According to LDA, CrMnO4 (Cmmm, orthorhombic) (at 15 GPa) has a magnetization M of 0.13 μB per atom. Experiment gives Mn0.5Cr0.5O2 (alloy, orthorhombically distorted rutile, CaCl2 type, Pnnm) at ambient pressure a saturation moment per atom of 0.107 μB.
According to r²SCAN, Ti4VCN4 (Immm, orthorhombic) (+1.6% biaxial strain in the (001) plane, other dimensions held) has a theoretical bandgap of 0.00 eV.
At the GGA-PBEsol level, Hf2ZrMoN4 (P2/m, monoclinic) shows a ΔH_f of -1.59 eV per atom.
At the HSE06@PBE level, SrHfO3 (strontium hafnate) (P4/mbm, tetragonal) (+1.5% uniaxial strain along [110]) shows a theoretical direct band gap of 5.690 eV. In the lab, SrHfO3 (Pnma) shows a band gap of 6.1 eV (film, spectroscopic ellipsometry).